Computed values

MnRu5Si4 in P4/mmm / r²SCAN (remark: not the ground state) / B0 250 GPa
MgZn2S2Se in I4mm / PET-OMAD-S (machine-learned potential) / cell volume per atom 18.4 Å^3/atom
HfCo5 in F-43m / r²SCAN / ΔEf -0.15 eV atom⁻¹
Ga3Al2N3Sb2 in Cm / optB88-vdW (remark: doubtful: it includes the strain energy of another functional's geometry) / ΔEf -0.43 eV atom⁻¹
Rb2MoOCl5 in I4mm, -1% biaxial strain in the (110) plane / HSE / maximum atom-resolved spin moment 0.388 Bohr magnetons
In2O3 in C2/m, +3% biaxial strain in the (001) plane / MACE-MPA-0 (machine-learned potential) / elastic strain energy 6.780 meV atom⁻¹ / average in-plane stress (tensile positive) 2.485 GPa
PbIn2SnO6 in R-3 / TM (remark: doubtful) / mh* (harmonic average over directions) 1.435 m₀
Ta2O5 in Cmmm, started as P2/m / GGA-PBEsol / static k value 112.7; vs experiment: Ta2O5 (phase not stated): static permittivity = 25 (298 K, approximate)
SrIn in R-3m, started as R-3m / HSE12s / near-Fermi-level density of states (DOS, window half-width ≈ 0.2 eV) 0.260 states/eV per atom / mean magnitude of the group velocity on the Fermi surface 3.181 10⁵ m/s / G_Hill 14.93 GPa / polycrystalline Young's modulus (Hill) 36.39 GPa / c11 46.95 GPa / c12 19.64 GPa
C13H11Br2N2Sb in Cm, -0.8% biaxial strain in the (001) plane / r²SCAN / cell volume per atom 13.0 Å^3/atom; vs experiment: unstrained C13H11Br2N2Sb (Cm): volume = 12.23 Å³/atom (120 K, diffraction)
MgNiSn2O6 in R3, spins alternating (0001) planes / GGA-PBEsol / cell volume per atom 11.2 Å^3/atom
Ti2WCu6 in P6/mmm, at 4.5 GPa / PBEsol+DMFT / highest long-lived on-site d-electron moment in the paramagnetic (PM) phase 0.113 Bohr magnetons / largest instantaneous d-shell moment m_inst 1.658 Bohr magnetons / quasiparticle mass renormalisation 1.116